- rock-salt ITl: r2SCAN meta-GGA D_calc 6.27 g cm⁻³, energy above the convex hull of competing phases -321 meV per atom, cohesive energy 2.43 eV atom⁻¹ [measured: ITl (Cmcm): density = 7.09 g/cm³ (288 to 298 K), cohesive energy = 2.1 eV per atom]
- Gd2ReRu3 in P63/mmc: r2SCAN meta-GGA formation enthalpy -0.2 eV atom⁻¹
- BaCu2Se2 in Pnma, no spin: r2SCAN meta-GGA D_calc 6.47 g cm⁻³, cohesive energy 4.03 eV atom⁻¹
- Li2S3Zr in C2/m: GGA-PBE D_calc 3.08 g cm⁻³, energy above the convex hull of competing phases -58 meV per atom, cohesive energy 4.62 eV atom⁻¹
- Hf2TiCo4NiB2 in P4/mbm: r2SCAN meta-GGA net spin moment 0.3 Bohr magnetons per atom
- Fe9O16Si3 in C2: r2SCAN meta-GGA computed VBM–CBM gap 0.1 eV
- MnO in P-6m2: r2SCAN+U formation enthalpy -1.9 eV atom⁻¹ [measured: MnO (Fm-3m): formation enthalpy = -385.2 kJ/mol, or -1.996 eV/atom (powder, tabulated thermochemical value)]
- Ba3La2Sb2Se3 in R3m: r2SCAN+rVV10 net spin moment 0.0 Bohr magnetons per atom
- InRh in P6/mmm: r2SCAN meta-GGA net spin moment 0.0 Bohr magnetons per atom
- LiFe6PdN2 in Cmme: r2SCAN meta-GGA formation enthalpy -0.2 eV atom⁻¹
- F5SbTl2 in Cmcm: r2SCAN meta-GGA net spin moment 0.0 Bohr magnetons per atom
- Cs2F6Ge in Fm-3m: PBE0 net spin moment 0.0 Bohr magnetons per atom
- Co2KO3 in Cm: r2SCAN+U+rVV10 V/N 14 Å³ per atom
- Cl16Ti6Y in P-3m1: r2SCAN+rVV10 formation enthalpy -2.0 eV atom⁻¹
- LiCaAlF6 in P312: HSE06 hybrid DFT computed lowest direct bandgap 10.33 eV [measured: LiCaAlF6 (Li2ZrF6 type, P-31c): band gap = 12.65 eV]
- Bi3Cr2Ga3O12 in Ia-3d: r2SCAN+U formation enthalpy -1.9 eV atom⁻¹
- B3O6Y in Ibam: GGA-PBE formation enthalpy -2.7 eV atom⁻¹
- PbSn3O4 in P4/nmm: HSE06 hybrid DFT computed lowest direct bandgap 2.37 eV
- H2Lu2SeTe in P3m1: vdW-DF-cx V/N 16 Å³ per atom
- Al4MgY in P63mc: r2SCAN meta-GGA D_calc 3.17 g cm⁻³, energy above the convex hull of competing phases 35 meV per atom, cohesive energy 3.65 eV atom⁻¹, Fermi-level density of states 0.51 per eV per atom [measured: Al4MgY (MgZn2 type, P63/mmc): density = 3.48 g/cm³ (X-ray density, X-ray diffraction)]
- L12 Al3Dy: r2SCAN meta-GGA formation enthalpy -0.5 eV atom⁻¹
- Co2O5P in Pnnm: r2SCAN+U V/N 12 Å³ per atom
- ClLuO in P4/nmm: r2SCAN+rVV10 V/N 16 Å³ per atom
- (SO2)(Cl2) in P2/c: rev-vdW-DF2 net spin moment 0.0 Bohr magnetons per atom